At the HSE06@PBE level, vacancy-ordered double perovskite K2PtBr6 [Fm-3m] shows a computed E$_{gap}$ of 2.13 eV.

At the WC level, IrSn4 [Ccce] shows a computed E$_{gap}$ of 0.00 eV. In the lab, IrSn4 (I41/acd) shows a band gap of 0 eV (a metal, no gap).

At the PBE level, a rhombohedral ordered GaP$_{0.5}$Sb$_{0.5}$(11$\bar{2}$0) slab [R$\bar{3}$m, #166] (5.6 Å film) shows a computed E$_{gap}$ of 0.00 eV.

According to HSE06@PBE, InAlP2 [Cm] has a computed E$_{gap}$ of 2.05 eV. Experiment gives Al0.5In0.5P (alloy, F-43m) a smallest direct gap of 2.69 eV (film, 5 K).